We ran PBEsol on Al1 Cu2 Sc2 in P4/mbm, No. 127 and found that its ΔEf is -0.37 eV atom⁻¹. We ran revTPSS on full-Heusler Co2FeGe and found that its computed bandgap is 0.00 eV. We ran r2SCAN on Ag1 Ba4 Cu1 In2 O8 in I4/mmm, No. 139 and found that its DOS near EF (about ±0.4 eV) is 0.329 states/eV per atom. When hexagonal tricobalt nitride (+1.6% biaxial strain in the (10-10) plane, other dimensions held) is calculated with HSEsol, the computed bandgap is 0.00 eV. We ran revTPSS on Fe2CoPt2Ni3 in Pmmm and found that its magnetic moment per atom is 1.34 μB/atom. When Au1 Ta5 in C2/m, No. 12 is calculated with HISS, the DOS near EF (about ±0.2 eV) is 0.501 states/eV per atom. When C28H24N2O4S4 in P-1, No. 2 (at 3 GPa) is calculated with r2SCAN+D3(BJ), the distance from H to its farthest first-shell neighbor is 1.095 Å and the dilatation ΔV/V is -12.59 %. We ran PBEsol on C4 Hf2 Si1 Ti1 in P3m1, No. 156 (P3m1 order with 30% unlike pairs) and found that its direction-averaged hole mass mh (harmonic mean) is 1.734 mₑ and its relative energy taking the P3m1 atomic ordering with 20% unlike-species pairs as zero is -18.57 meV per atom. When Pb4 Se5 Sn2 Te1 in P3m1, No. 156 (+3.6% shear strain between [1-100] and [11-20]) is calculated with LDA, the elastic strain energy is 4.021 meV per atom and the shear stress σs is 1.249 GPa. We ran HSE06 on Nb3 Pt8 Zr1 in Immm, No. 71 and found that its cell volume per atom is 16.4 Å³/atom. When AgCu3Al6 in P3m1 is calculated with PET-OMat-S (machine-learned potential), the ΔEf is -0.11 eV atom⁻¹. When Cs4CdZnPb2 in C2/m is calculated with MACE-MPA-0 (machine-learned potential), the compression modulus is 10 GPa. When Bi1 Eu1 Li1 in P6_3/mmc, No. 194 is calculated with PBEsol, the cell volume per atom is 25.9 Å³/atom. We ran r2SCAN+D3(BJ) on V2ReS3Se3 in Cm and found that its magnetic moment per atom is 0.11 μB/atom. When Al2 N1 P1 in R3m, No. 160 is calculated with PET-OMat-S (machine-learned potential), the ΔEf is -0.70 eV atom⁻¹. When Co2 Nb1 in P6_3/mmc, No. 194 (-3% biaxial strain in the (10-10) plane) is calculated with r2SCAN, the DOS near EF (about ±0.4 eV) is 1.147 states/eV per atom, the electron spin polarization in an energy window around EF is -16.26 % and the largest atomic spin magnetic moment is 1.804 μB. When Co8 Mo1 Nb2 W1 in P3m1, No. 156 is calculated with HSE06, the computed bandgap is 0.00 eV. We ran r2SCAN+D3(BJ) on Mo2 Re1 S8 V1 in Imm2, No. 44 (+2.4% biaxial strain in the (010) plane) and found that its distance from Re to its farthest first-shell neighbor is 2.392 Å and its out-of-plane strain normal to (010) is -0.918 %. When Pb4 S6 Se1 Sn3 in Cm, No. 8 (-2% uniaxial strain along [010]) is calculated with r2SCAN, the computed bandgap is 0.29 eV. When Zr5Zn2C3 in R-3m is calculated with r2SCAN, the cell volume per atom is 16.3 Å³/atom. When Ta3TiC2Pb2 in P3m1 is calculated with PBEsol, the cell volume per atom is 15.8 Å³/atom. When C12H12N2Te2 in P-1, No. 2 (+3% uniaxial strain along [001]) is calculated with r2SCAN+rVV10, the electron effective mass m* is 1.07 mₑ. We ran r2SCAN on In2 S4 Sn1 in Cmcm, No. 63 and found that its cell volume per atom is 22.3 Å³/atom. When Ta2MnPd9 in I4/mmm (+2.4% uniaxial strain along [100]) is calculated with PBEsol (remark: not the ground state), the DOS near EF (about ±0.4 eV) is 0.527 states/eV per atom, the electron spin polarization in an energy window around EF is 5.15 %, the largest atomic spin magnetic moment is 4.199 μB, the elastic strain energy is 6.438 meV per atom and the longitudinal stress in uniaxial tension (+) or compression (−) is 5.532 GPa. When Bi1 Mo1 N3 in Ama2, No. 40 (-1% uniaxial strain along [100]) is calculated with PBEsol, the direction-averaged hole mass mh (harmonic mean) is 0.434 mₑ, the elastic strain energy is 0.995 meV per atom and the longitudinal stress in uniaxial tension (+) or compression (−) is -2.026 GPa. When Nb3B2 in P4/mbm (+2% uniaxial strain along [110]) is calculated with PBEsol, the DOS near EF (about ±0.2 eV) is 0.265 states/eV per atom, the elastic strain energy is 5.922 meV per atom and the longitudinal stress in uniaxial tension (+) or compression (−) is 7.972 GPa. We ran HSE06 on Fe1 Ga1 Mo1 in Imm2, No. 44 (spins up-up-down) (remark: doubtful: it relaxed to a cell whose proportions differ from the given one's by over 8%) and found that its cell volume per atom is 14.1 Å³/atom. We ran TASK on CsTlMg2Sb2 in P-3m1 and found that its direction-averaged hole mass mh (harmonic mean) is 0.545 mₑ. We ran LDA on CrWPt6 in P-6m2 and found that its DOS near EF (about ±0.2 eV) is 1.103 states/eV per atom, its electron spin polarization in an energy window around EF is 31.67 % and its largest atomic spin magnetic moment is 2.638 μB. We ran PBEsol on dicobalt silicide (Co2Si) in Fm-3m, No. 225 and found that its cell volume per atom is 11.8 Å³/atom. In the lab, Co2Si (Pnma) shows a volume of 10.89 Å³/atom (diffraction). When InAl2GaP3Sb in Ima2 is calculated with HSE06, the density ρ is 3.971 g/cc, the average nearest-neighbor distance is 2.436 Å, the unit cell dimension a is 8.133 Å, the lattice parameter b is 8.121 Å and the c-axis lattice parameter is 11.48 Å. When As1 B2 In4 N4 P1 in Cm, No. 8 is calculated with r2SCAN+D3(BJ)-ATM, the ΔEf is -0.21 eV atom⁻¹.